compound; space group; system; method; remark; result; expt.
Fr₂AsOCl₃F₂; Cm, no. 8; -; LMBJ; -; electron effective mass 1.74 m_e; -
InGaAl₂Sb₄; Cm, no. 8; -; WC; -; hole mass (harmonic mean over directions) 0.089 m_e; -
HfCoCuAl; Pmm2, no. 25; -; PBEsol+DMFT; doubtful: differences from other cells or methods may come from unequal k-meshes, smearings or other settings; mass enhancement of the quasiparticles 1.281; -
Mg₄AuAl; I422, no. 97; -; DFT-PBEsol; -; "lowest optical phonon at the zone centre (negative if imaginary) 99.57 cm⁻¹; resistivity from phonons at 300 K (in the basal plane) 10.15 μΩ cm; resistivity from phonons at 300 K (along c) 8.852 μΩ cm; electron-phonon coupling constant λ 0.387; electrons' mean free path at 300 K 12.47 nm"; -
TiAl₇; Fm-3m, no. 225; -; DFT-PBEsol; -; bulk modulus 95 GPa; -
Cu₂CdSiO₄; C2/m, no. 12; -; hybrid DFT (HSE06); -; lowest optical phonon at the zone centre (negative if imaginary) 95.54 cm⁻¹; -
LiNaNb₂S₆; Pmm2, no. 25; -; DFT-PBEsol; without LO-TO splitting; highest zone-center phonon 506 cm-1; -
V₂AlC MAX phase; -; -; DFT (r2SCAN); -; "lattice constant a 2.886 Å; lattice constant c 13.12 Å; density 4.945 g/cm³; mean distance to the nearest neighbour 2.188 Å; shortest distance from Al to its first shell of neighbours 2.726 Å; longest distance from Al to its first shell of neighbours 2.886 Å"; a = 2.91, c = 13.1 Å (MAX phase, single crystal), density 4.8 g/cm³ (211 MAX phase)
SrPbZnO₂ICl; Cm, no. 8; -; optB88-vdW; -; electron effective mass 0.80 m_e; -
TaPd; Pmma, no. 51; -; DFT-PBEsol; without LO-TO splitting; highest zone-center phonon 201 cm-1; -
Sn2Pb2S2TeSe; Pm; -; r2SCAN+rVV10; -; calculated smallest direct gap 1.032 eV; -
Mn₂AlB₂ MAB phase; -; -; DFT-PBEsol; -; "density of states within about 0.2 eV of the Fermi level 0.538 states/eV per atom; spin polarisation near the Fermi level 19.32 %; largest spin moment on one atom 0.351 μB"; ordered moment 0.71 μB (for Mn, 1.6 K, neutron powder diffraction)
CaH₄O₂BrCl; Cm, no. 8; -; MACE-MPA-0 (machine-learned potential); doubtful; bulk modulus 21 GPa; -
ZnCd2C3N6; C2/m; -; DFT-PBEsol; doubtful; hole mass (harmonic mean over directions) 0.822 m_e; -
In₇N₂P₄As; R3m, no. 160; -; OFR2; -; calculated band gap 0.00 eV; -
CaPtAuIn; R3m, no. 160; -; DFT-PBEsol; -; calculated band gap 0.00 eV; -
RbAgCdTe2; I-4m2; -; DFT (r2SCAN); -; formation energy -0.70 eV/atom; -
MgGa₂SnN₄; Pmm2, no. 25; -; HISS; -; electron effective mass 0.22 m_e; -
Tl₂YbCl₄; I4/mmm, no. 139; -; hybrid DFT (HSE06); -; volume 33.8 Å³/atom; -
Al₂SiS; I-42d, no. 122; -; WC; -; electron effective mass 0.33 m_e; -
B2 CoTi; -; -; DFT-PBEsol; -; "density of states within about 0.4 eV of the Fermi level 1.158 states/eV per atom; spin polarisation near the Fermi level 10.29 %; highest zone-centre vibration of the computed cell 282.5 cm⁻¹; largest spin moment on one atom 0.729 μB"; -
BN; R3m, no. 160; -; DFT (r2SCAN); -; "density 3.501 g/cm³; mean distance to the nearest neighbour 1.562 Å; lattice constant a 2.549 Å; lattice constant c 31.38 Å; mean distance from the B site to its 4 nearest neighbours 1.564 Å"; BN (cubic (β), F-43m): density 3480 kg/m³, or 3.48 g/cm³
SrSnF₆; R-3, no. 148; -; DFT (r2SCAN); -; formation energy -3.32 eV/atom; -
CrMoRu; Imma; -; DFT (LDA); doubtful: it includes the strain energy of another functional's geometry; energy of mixing from Cr2Ru and Mo2Ru in the Fd-3m structure 31.23 meV/atom; -
Sr₂H₃F; Pn-3m, no. 224; -; DFT-PBEsol; -; "hole mass (harmonic mean over directions) 0.375 m_e; shear modulus (Hill average) 28.62 GPa; Young's modulus (Hill average) 71.24 GPa; highest zone-centre vibration of the computed cell 976.7 cm⁻¹; energy of mixing from SrF2 and SrH2 in the Fm-3m structure -3.146 meV/atom; Poisson's ratio (Hill average) 0.245"; -
K3Ta2PO9; P-3m1; -; DFT-PBEsol; -; volume 11.1 Å³/atom; -
HfZr3CN3; Pm-3m; -; hybrid DFT (HSE06); without LO-TO splitting; highest zone-center phonon 562 cm-1; -
Ag₂ZnSiTe₄; I-42m, no. 121; -; MN15-L; -; hole mass (harmonic mean over directions) 0.223 m_e; -
YRh2NiB; P4/mmm; -; HISS; -; volume 13.6 Å³/atom; -
Cd₂HgZnTe₄; P3m1, no. 156; shear strain of +4.5% between the [0001] and [11-20] directions; HISS; -; "calculated smallest direct gap 1.309 eV; energy relative to the unstrained cell 3.171 meV/atom; shear stress 0.680 GPa"; -
LiMgSeCl; R3m; -; DFT-PBEsol; -; "elastic constant C33 44.17 GPa; elastic constant C44 8.15 GPa; Poisson's ratio (Hill average) 0.353; longitudinal speed of sound in a polycrystal 4.222 km/s; transverse speed of sound in a polycrystal 2.014 km/s; elastic Debye temperature 233.9 K"; -
HfNb₃; P4/mmm, no. 123; -; hybrid DFT (HSE06); -; "elastic constant C13 133.9 GPa; elastic constant C33 196.6 GPa; elastic constant C44 23.49 GPa; Poisson's ratio (Hill average) 0.413; longitudinal speed of sound in a polycrystal 4.393 km/s; transverse speed of sound in a polycrystal 1.689 km/s"; -